Calculated properties

When N2VW [No. 44] (+1.6% uniaxial strain along [001]) is calculated with DFT (PBE), the V/N is 9.6 Å3/atom.
We ran DFT (PBE) on Cr2P4Si [No. 62] and found that its V/N is 13.3 Å3/atom.
We ran vdW-DF-cx on ordered Hf0.5Zr1.5Cu [No. 10] and found that its V/N is 18.6 Å3/atom.
When L12 AuCu3 (at 4 GPa) is calculated with r2SCAN meta-GGA, the V/N is 12.8 Å3/atom. When AuCu3 (Pm-3m) at ambient pressure is measured, the volume is 13.08 Å³/atom (diffraction).